We ran r2SCAN meta-GGA on the (110) facet of LiHf₄IrBi₂ (space group I4/mcm) and found that its work function is 3.72 eV.
When GaN: GaN with 4 H added, structure 38a691 is calculated with PBEsol, the net change in energy since the start is -4.26 eV.
When PtO₂N₂Cl₆ (space group P2₁/c) is calculated with r2SCAN+rVV10, the net magnetic moment μ is 0.00 μB/atom.
When anti-K2NiF4-type K₄OBr₂ is calculated with r2SCAN meta-GGA, the V/N is 31.4 Å3/atom. Measurements on K4OBr2 (I4/mmm) find a volume of 31.25 Å³/atom (diffraction).
We ran HSE06 hybrid DFT on Cu₂ZnSiS₄ (space group Pnma) and found that its calculated band-gap energy is 2.57 eV. In experiments on Cu2ZnSiS4 (α, orthorhombic), the band gap is 3.25 eV.
When WFeP₂ (space group P6₃/mmc) is calculated with r2SCAN meta-GGA, the ΔEf is -0.41 eV atom⁻¹.
When SrPbSnF₆ (space group P4/nmm) is calculated with r2SCAN+rVV10, the V/N is 15.8 Å3/atom.
When GaAlO₃ (space group Pna2₁) is calculated with r2SCAN meta-GGA, the total (electronic + ionic) dielectric constant is 11.8.
We ran PET-MAD corrected by r2SCAN, by classical dynamics on KLiO (space group P4/nmm) (element: Li, temperature: 600, vacancies: 2) (remark: an upper limit) and found that its log10 of the Li tracer diffusion coefficient (or its upper bound) at 600 K with 2% Li vacancies, from MD with a DFT-corrected potential is -8.25 cm²/s and its logarithm of the lithium ion conductivity (or its upper limit) at 600 K with 2% vacancies on the lithium sublattice is -3.39 log₁₀ of S/cm.
When the 1:1:1 Cl/F/H-terminated diamond (111) surface (ε = +3%) is calculated with DFT (PBEsol), the grafting reaction energy is 0.796 eV per site.
We ran r2SCAN meta-GGA on Dy₂Ir₃Ge₅ (space group Ibam) and found that its ΔEf is -0.79 eV atom⁻¹.
When CaSn(BO₂)(BO₃) (space group P1) (spin polarisation off) is calculated with r2SCAN meta-GGA, the V/N is 14.4 Å3/atom.
We ran DFT (PBE) on CsPt₂Cd (space group P6₃/mmc) and found that its calculated band-gap energy is 0.00 eV.
When Ru (substrate)/Co₂/Re₁ (cap) is calculated with DFT (PBEsol), the strain energy of the magnetic and capping layers is 1.22 J m⁻².
When WS₂ grown at 400 °C (anion share 0) with Nb at a doping level of 10^20.7 cm⁻³ is calculated with r2SCAN (remark: an upper limit), the log10 of the compensating charge concentration in cm⁻³ is 12.
When LiPbIO₆ (space group P312) is calculated with r2SCAN+rVV10, the crystallographic density Dx is 6.30 g/cm3, the energy above the convex hull of competing phases is 108 meV/atom and the cohesive energy Ec is 3.43 eV atom⁻¹.
We ran the learned potential PET-MAD (on structures that it relaxed and DFT didn't) on Rb2ThF6 (space group P-62m) (ion: F, by: vacancy) and found that its MLIP energy barrier for fluorine migration via the vacancy mechanism is 0.21 eV and its F vacancy migration barrier for 3D diffusion (machine-learning potential) is 0.93 eV.
We ran an optimally tuned hybrid (PBE-based) on LuTeBr (space group Pmmn) and found that its tuned amount of Fock exchange in the short range is 32.7 % and its second central moment of the Wannier function used in the tuning procedure is 3.34 Å².
We ran r2SCAN meta-GGA on BaNiAs (space group Cmce) and found that its net magnetic moment μ is 0.00 μB/atom.
We ran r2SCAN meta-GGA on ZrGaSi₂ (space group Cmcm) (spin polarisation off) and found that its ΔEf is -0.38 eV atom⁻¹.
When Sc2Ge2O7 (space group Fd-3m) is calculated with r2SCAN meta-GGA, the V/N is 10.1 Å3/atom.
When TaBO₄ (space group I4₁/amd) is calculated with HSE06 hybrid DFT, the calculated band-gap energy is 5.25 eV.
We ran r2SCAN meta-GGA on the (121) surface of MoNi4 (space group I4/m) (no spin) and found that its work function is 5.04 eV.
When ZnTe–CdTe alloy (10% CdTe) doped with P to 10^17.05 cm⁻³, grown at 750 °C, anion share 0.4 and a hydrogen partial pressure of 10^0 bar, with a post-growth anneal at 400 °C is calculated with r2SCAN (remark: in holes, at the solubility limit), the log10 of the doping limit in cm⁻³ is 19.86.